GGA-PBE predicts that orthorhombic zinc germanium dinitride in No. 33 has a theoretical band gap of 1.70 eV. Experiment gives it a band gap of 3.2 eV (powder, diffuse reflectance at room temperature).
HSE06@PBE gives the (110) facet of Sn<sub>7</sub>S<sub>2</sub>Se<sub>5</sub> in No. 12 (film thickness 8.1 Å) a theoretical band gap of 1.23 eV.
HSE06@PBE gives the (11-20) facet of GaAlO<sub>3</sub> in No. 161 (film thickness 4.9 Å) a theoretical band gap of 3.52 eV. Experimentally, GaAlO3 (alloy, R-3c) has a band gap of 6.45 eV (film, XPS energy-loss onset).
HSE predicts that NaLiB<sub>2</sub>O<sub>4</sub> in No. 7 has a theoretical band gap of 6.75 eV.
r2SCAN+D3(BJ) gives a 2D form of rhombohedral molybdenum(IV) sulfide (3 ML) a theoretical band gap of 1.10 eV.
HSE06@PBE gives the (10-10) facet of magnesium telluride (MgTe) in No. 186 (film thickness 3.9 Å) a theoretical band gap of 3.64 eV. In experiments on bulk MgTe (phase not stated), the band gap is 3.5 eV (approximate value).
DFT-LDA gives a sheet of WS2 in P63/mmc (1 layer) a theoretical band gap of 1.90 eV. Experimentally, WS2 (2H monolayer, P63/mmc) has an optical gap of 2.02 eV (monolayer, film, 80 K, photoluminescence).
GGA-PBEsol gives a (001)-oriented film of potassium iodide (KI) (around 10 Å in thickness) a theoretical band gap of 4.01 eV.
WC gives the (010) surface of SnGe2STe2 in Cm (4.2 Å film) a theoretical band gap of 1.02 eV.
optB88-vdW predicts that the (100) facet of VIr<sub>3</sub> in No. 139 (film thickness 3.8 Å) has a theoretical band gap of 0.00 eV.
HSE predicts that orthorhombic tridymite (SiO2) in C2221 has a theoretical band gap of 7.28 eV. Experiment gives SiO2 (amorphous, fused silica) a band gap of 9.0 eV (298 K).
r²SCAN gives the (10-10) facet of RhCo in No. 166 (film thickness 3.8 Å) a theoretical band gap of 0.00 eV.
GGA-PBE predicts that the (11-20) facet of Ge<sub>2</sub>SbAuTe<sub>5</sub> in No. 156 (film thickness 4.2 Å) has a theoretical band gap of 0.30 eV.
GGA-PBE gives the (11-20) facet of NiCo<sub>2</sub>SiGe in No. 156 (film thickness 7.6 Å) a theoretical band gap of 0.00 eV.
r²SCAN gives SrPbTi<sub>2</sub>O<sub>6</sub> in No. 121 a theoretical band gap of 2.25 eV. Measurements on Pb0.5Sr0.5TiO3 (alloy) find an optical gap of 3.55 eV (film).
HSE06+D3(BJ) gives InGa<sub>4</sub>As<sub>2</sub>P<sub>3</sub> in No. 1 a theoretical band gap of 1.96 eV.
r²SCAN gives the (001) surface of NiAl in Pmmn (10.2 Å film) a theoretical band gap of 0.00 eV. Experimentally, bulk NiAl (CsCl structure, Pm-3m) has a band gap of 0 eV (metallic, no gap).
HSE06@PBE predicts that the (110) facet of B1 lithium chloride (film thickness 3.6 Å) has a theoretical band gap of 6.46 eV. In the lab, bulk LiCl (rock-salt, Fm-3m) shows a band gap of 9.5 eV (approximate).
HSE06@PBE predicts that a 2D form of delta-gallium monoselenide (2 ML) has a theoretical band gap of 2.20 eV. In the lab, GaSe (P63mc) shows a band gap of 2.3 eV (film, 3 layers, 77 K, scanning tunnelling spectroscopy).
HSE gives BaSrZnWO<sub>6</sub> in No. 216 a theoretical band gap of 3.97 eV. As measured, BaSrZnWO6 (Fm-3m) has a band gap of 3.5 eV (powder, 295 K, diffuse reflectance).
SCAN predicts that gallium monoarsenide (GaAs) has a theoretical band gap of 0.26 eV. As measured, it has a band gap of 1.4 eV (cubic, 298 K).
GGA-PBEsol predicts that the (101) surface of Ta2Si in I4/mcm (5.8 Å film) has a theoretical band gap of 0.00 eV. When bulk Ta2Si (I4/mcm) is measured, the band gap is 0 eV (metallic, no gap).
r²SCAN gives BaCaMg<sub>8</sub>Y<sub>2</sub> in No. 156 a theoretical band gap of 0.00 eV.
GGA-PBE predicts that tetragonal Pb4SSe2Te(110) surface in P4mm (9.2 Å film) has a theoretical band gap of 0.49 eV.
DFT-LDA gives a 2D form of boron monophosphide (BP) in No. 194 (1L nanosheet) a theoretical band gap of 0.83 eV. Experimentally, bulk BP (zinc blende, F-43m) has a band gap of 2.0 eV.
r2SCAN+rVV10 predicts that the (11-20) facet of PtAs in No. 194 (film thickness 3.9 Å) has a theoretical band gap of 0.00 eV.
PW91 predicts that the (0001) facet of beta-trisilicon tetranitride (film thickness 5.9 Å) has a theoretical band gap of 2.21 eV. When bulk Si3N4 (amorphous) is measured, the band gap is 5.0 eV (approximate value).
GGA-PBEsol predicts that the (11-20) surface of Ga2NAs in P3m1 (7.1 Å film) has a theoretical band gap of 0.60 eV.
DFT-LDA gives a 2D form of Ga<sub>3</sub>Te<sub>2</sub>Se in No. 8 (1L nanosheet) a theoretical band gap of 1.37 eV. Experimentally, Ga3Te2Se (alloy, C2/m) has a band gap of 1.78 eV (nanostructure, room-temperature photoluminescence).
revPBE+D3(BJ) predicts that Mg<sub>2</sub>HgZn<sub>2</sub>Te<sub>5</sub> in No. 160 has a theoretical band gap of 0.58 eV.
GGA-PBE gives a (0001)-oriented film of TaCo<sub>3</sub> (~10 Å thick, outermost Co replaced by Ag) a theoretical band gap of 0.00 eV.
r²SCAN gives Cs<sub>4</sub>SnS<sub>4</sub> in No. 215 a theoretical band gap of 2.91 eV.